PBE run on Ca2Fe2ZnSn6 (space group Cmcm) finished: unit-cell parameter a = 6.338 Å, cell length b = 26.41 Å, unit-cell parameter c = 6.356 Å
HSE06@PBE run on PbF2 (space group Fm-3m), +1.5% shear strain between [110] and [001] finished: calculated energy band gap = 5.8 eV [measured: unstrained PbF2 (Fm-3m): band gap 5.84 eV (298 K, reflectance)]
r²SCAN run on TiTaNbRu3 (space group Amm2), -1.2% biaxial strain in the (010) plane finished: calculated energy band gap = 0.0 eV
rigid-ion Morse (force field) run on ordered Sr0.5Ca0.5SnO3 (space group Pmma), Pmma order with 33% unlike pairs finished: total energy with respect to the Imm2-ordered phase = 1.220 meV/atom
PBEsol run on ScIrSb (space group P-62m) finished: N(E) within ~0.2 eV of EF = 0.570 states/eV per atom, VRH shear modulus G = 55.12 GPa, Young's modulus E in the Hill approximation = 148.2 GPa, elastic constant C11 = 256.2 GPa, elastic constant C12 = 128.8 GPa, elastic constant C13 = 108.3 GPa
PBE run on Ge3As4 (space group P6_3/m) finished: V/N = 28 Å³/atom
PBE run on ordered Ge0.5Si0.5O2 (space group Cmmm) finished: V/N = 9 Å³/atom
PBE run on Ge11Si (space group Cm) finished: V/N = 24 Å³/atom